Simulation summary

Q: What does rVV10 give for Ta5Ge3 (space group I4/mcm)?
A: The mean atomic volume is 17.1 Å^3/atom.

Q: What does PBE+D3 give for cubic CaF$_{2}$?
A: The longitudinal sound velocity is 6.52 km/s, the transverse sound speed c$_{T}$ is 3.55 km/s and the θ$_{D}$ is 488 K.
When CaF2 (Fm-3m) is measured, the longitudinal speed of sound is 6.667 km/s (fluorite, 298 K, Hill average of single-crystal constants, pulse ultrasonic), the transverse speed of sound is 3.68 km/s (273.1 K, Hill average of single-crystal constants) and the Debye temperature is 474 K (fluorite, calorimetric).

Task: estimate the hybrid DFT (HSE06) result for monoclinic tantalum chloride TaCl$_{5}$ (space group C2/m).
Answer: ΔE$_{f}$ -1.47 eV per atom
In experiments on it, the formation enthalpy is -856 kJ/mol.

Task: estimate the LAK result for vacancy-ordered double perovskite SnCs$_{2}$I$_{6}$.
Answer: mean atomic volume 46.3 Å^3/atom
Experimentally, it has a volume of 43.67 Å³/atom (293 K, diffraction).

Task: estimate the DFT (PBEsol) result for Ag5IO6 (space group R-3c).
Answer: mean atomic volume 13.3 Å^3/atom
In experiments on Ag5IO6 (R-3c), the volume is 13.63 Å³/atom (diffraction).

Q: What does DFT (PBE) give for B11 AgTi (space group P4/nmm)?
A: The mean atomic volume is 17.5 Å^3/atom.
Experiment gives AgTi (P4/mmm) a volume of 17.17 Å³/atom (diffraction).

Q: What does G₀W₀@HSE06 give for rock-salt CsF (space group Fm-3m) (on the r2SCAN structure)?
A: The theoretical band gap E$_{g}$ is 9.55 eV.
In the lab, CsF (Fm-3m) shows a band gap of 9.9 eV.

Task: estimate the QSGW with the vertex result for monoclinic Li$_{2}$SO$_{4}$·H$_{2}$O (space group P2$_{1}$) (single point on the r2SCAN geometry).
Answer: theoretical E$_{g}$^dir 10.94 eV

Task: estimate the r2SCAN+rVV10 result for cubic Au-In compound AuIn$_{2}$ (space group Fm$\bar{3}$m).
Answer: elastic stiffness constant C$_{33}$ 103 GPa, elastic stiffness constant C$_{44}$ 26.2 GPa and elastic stiffness constant C$_{66}$ 26.2 GPa

Q: What does rVV10 give for trigonal ZrSeS (space group P3m1)?
A: The mean atomic volume is 24.6 Å^3/atom.

Q: What does DFT (r2SCAN) give for pyrite-type NiS$_{2}$ (space group Pa$\bar{3}$)?
A: The theoretical E$_{g}$^dir is 0.86 eV.

Task: estimate the LAK result for brucite MgO$_{2}$H$_{2}$ (space group P$\bar{3}$m1).
Answer: elastic stiffness constant C$_{33}$ 69.5 GPa, elastic stiffness constant C$_{44}$ 28.2 GPa and elastic stiffness constant C$_{66}$ 63.1 GPa
Experiment gives MgO2H2 (P-3m1) a C33 of 46.3 GPa (brucite, trigonal, single crystal, 300 K, Brillouin scattering) and a C44 of 21.7 GPa (brucite, trigonal, single crystal, 300 K, Brillouin scattering).

Q: What does r2SCAN with independent particles and HSE06's gap, at 589 nm give for rock salt NaF (single point on the r2SCAN geometry)?
A: The refractive index (RI) is 1.33 and the n$_{max}$ − n$_{min}$ is 0.000.
As measured, NaF (Fm-3m) has a refractive index of 1.327 (298 K).

Task: estimate the r2SCANh result for hexagonal Fe$_{2}$Se$_{3}$O$_{9}$ (space group P6$_{3}$/m).
Answer: Fe spin magnetic moment m$_{s}$ 3.94 Bohr magnetons

Q: What does hybrid DFT (HSE06) give for ErAG (Al$_{5}$Er$_{3}$O$_{12}$) (remark: 4f levels left out)?
A: The theoretical band gap E$_{g}$ is 6.46 eV.

Task: estimate the DFT (PBEsol) result for tetragonal barium gallium tin selenide Ba$_{4}$Ga$_{4}$SnSe$_{12}$ (space group P$\bar{4}$2$_{1}$c).
Answer: ΔE$_{f}$ -1.17 eV per atom

Task: estimate the r2SCAN0 result for monoclinic AuTeI (space group P2$_{1}$/c).
Answer: theoretical E$_{g}$^dir 2.31 eV
Experimentally, it has an optical gap of 0.9 eV (approximate value, spectral reflectance).

Q: What does DFT (PBE) give for Li2ZrF6 (space group P-31m)?
A: The cell parameter a is 5.059 angstrom and the c is 4.700 angstrom.
In the lab, Li2ZrF6 (P-31m) shows a = 4.973, c = 4.658 Å (diffraction).

Task: estimate the DFT (r2SCAN) result for orthorhombic bixbyite Mn$_{2}$O$_{3}$ (remark: in its own antiferromagnetic order).
Answer: magnetic moment 0.00 Bohr magnetons per atom

Task: estimate the revTPSS result for C14 Al$_{2}$Zr.
Answer: mean atomic volume 17.4 Å^3/atom

Q: What does revPBE give for 211 MAX phase AlNb$_{2}$C?
A: The G$_{iso}$ is 113 GPa, the polycrystalline Young's modulus E is 278 GPa, the effective isotropic Poisson ratio is 0.226, the elastic stiffness constant C$_{11}$ is 306 GPa, the elastic stiffness constant C$_{12}$ is 87.2 GPa and the elastic stiffness constant C$_{13}$ is 112 GPa.
Experiment gives it a shear modulus of 117 GPa, a Young's modulus of 286 GPa and a Poisson's ratio of 0.21.

Task: estimate the r2SCAN+D3 result for half-Heusler CoZrSb.
Answer: elastic stiffness constant C$_{33}$ 305 GPa, elastic stiffness constant C$_{44}$ 75.8 GPa and elastic stiffness constant C$_{66}$ 75.8 GPa

Task: estimate the AM05 result for monoclinic cobalt phosphide CoP$_{2}$ (space group P2$_{1}$/c).
Answer: mean atomic volume 12.5 Å^3/atom

Q: What does G₀W₀@HSE06 give for hexagonal ZnCaOS (space group P6$_{3}$mc) (single point on the r2SCAN geometry)?
A: The theoretical E$_{g}$^dir is 4.81 eV.
Experimentally, it has a band gap of 4.27 eV (powder, diffuse reflectance).

Q: What does vdW-DF-cx give for monoclinic chromium fluoride CrF$_{2}$ (space group P2$_{1}$/c)?
A: The Cr spin magnetic moment m$_{s}$ is 3.05 Bohr magnetons.
Measurements on it find an ordered moment of 4 μB (distorted rutile, for Cr).

Task: estimate the AM05 result for hexagonal iron phosphide Fe$_{2}$P (space group P$\bar{6}$2m).
Answer: ΔE$_{f}$ -0.57 eV per atom
As measured, it has a formation enthalpy of -39 kcal/mol (298 K).

Q: What does B3LYP give for tetragonal Ag$_{2}$KPS$_{4}$ (space group I$\bar{4}$2m) (single point on the r2SCAN geometry)?
A: The theoretical band gap E$_{g}$ is 2.57 eV.
As measured, it has an optical gap of 2.92 eV (at an unstated temperature, from a Tauc plot).

Q: What does PET-OMat (a learned potential that was trained on PBE), at its own relaxed structure and not DFT's give for D022 NbAl3 (space group I4/mmm)?
A: The mean atomic volume is 16.0 Å^3/atom.

Q: What does HSE06+D3 give for A7 Sb?
A: The theoretical band gap E$_{g}$ is 0.00 eV.
Experiment gives Sb (amorphous) a band gap of 0.1 eV.

Task: estimate the G₀W₀@PBE result for cubic SnCsCl$_{3}$ (space group Pm$\bar{3}$m) (r2SCAN+rVV10 optimized structure).
Answer: theoretical band gap E$_{g}$ 1.70 eV
Experimentally, it has an optical gap of 2.83 eV (at room temperature, by diffuse reflectance, on a powder).

Task: estimate the an optimally tuned hybrid with spin-orbit coupling result for tetragonal CuLaOTe (space group P4/nmm) (single point on the r2SCAN geometry).
Answer: theoretical E$_{g}$^dir 2.30 eV
In experiments on CuLaOTe (P4/nmm), the band gap is 2.31 eV (298 K, bulk sample).

Task: estimate the PET-MAD (a learned potential that was trained on r2SCAN), at its own relaxed structure and not DFT's result for Cu3Au-type Cu$_{3}$Pt.
Answer: mean atomic volume 12.5 Å^3/atom